Simulation summary

1T-LiTiS2 [P-3m1] / DFT (PBEsol) / volume: 15.4 Å³/atom [expt.: volume 16.03 Å³/atom (diffraction)]
In₄SbAs₃ [P4̄3m, #215] / CHGNet 0.3.0 (machine-learned potential) / volume: 31.1 Å³/atom
4H diamond (C) [P63/mmc] / DFT (r2SCAN) / volume: 5.7 Å³/atom [expt.: C (Fd-3m): volume 5.67 Å³/atom (323 K, diffraction)]
AlGa₂As₃ [I4̄m2, #119] / GFN1-xTB (tight binding) / volume: 23.2 Å³/atom
HfZrGeSiO₈ [I4̄, #82] / DFT (PBE) / volume: 10.4 Å³/atom
Cd5S4Se [R3m] / DFT (PBEsol) / volume: 25.5 Å³/atom
GaS [R3̄m, #166] / PET-OMAD-S+D3(BJ) (machine-learned potential) / volume: 20.2 Å³/atom [expt.: GaS (P63/mmc): volume 21.57 Å³/atom (diffraction)]
In2BP2As [I-4m2] / PET-MAD-S 1.6 (machine-learned potential) / volume: 21.1 Å³/atom
TiMoWSnS8 [P-1] / DFT (PBE) / volume: 21.0 Å³/atom
InGaAlP₃ [P3m1, #156] / PET-OMAD-S+D3(BJ) (machine-learned potential) / volume: 21.3 Å³/atom
BaPbMoWO₈ [I4̄, #82] / DFT (r2SCAN) / volume: 15.9 Å³/atom
SrCa3As2H2 [Fmmm] / DFT (PBE) / volume: 23.6 Å³/atom
cubic BaSnO3 [Pm-3m] / DFT (PBEsol) / volume: 14.1 Å³/atom [expt.: volume 13.87 Å³/atom (diffraction)]
Ti₃MoCN [C2, #5] / DFT (PBE) / volume: 12.9 Å³/atom
Cs2Pt3Se4 [Fmmm] / DFT (r2SCAN) / volume: 30.0 Å³/atom
Al₄PAs₃ [Amm2, #38] / PW91 / volume: 22.8 Å³/atom
ScGaAl₂O₆ [R3, #146] / DFT-LDA / volume: 9.3 Å³/atom
rutile HfO₂ / MACE-MPA-0 (machine-learned potential) / volume: 12.7 Å³/atom [expt.: HfO2 (P21/c): volume 11.53 Å³/atom (diffraction)]
Si₂GeC [P4̄m2, #115] / MACE-MPA-0 (machine-learned potential) / volume: 14.9 Å³/atom
WHfO₄ [Pmmm, #47] / DFT (PBEsol) / volume: 11.8 Å³/atom
β′-AgZn / DFT (PBEsol) / volume: 15.1 Å³/atom [expt.: volume 15.72 Å³/atom (diffraction)]
Mg₃F₂Br₄ [I4/mmm, #139] / DFT (PBE) / volume: 26.1 Å³/atom
BeAlGaO₄ [P2₁/m, #11] / DFT-LDA / volume: 10.5 Å³/atom
CaBe2As2 [C2/m] / PET-OMat-S (machine-learned potential) / volume: 17.9 Å³/atom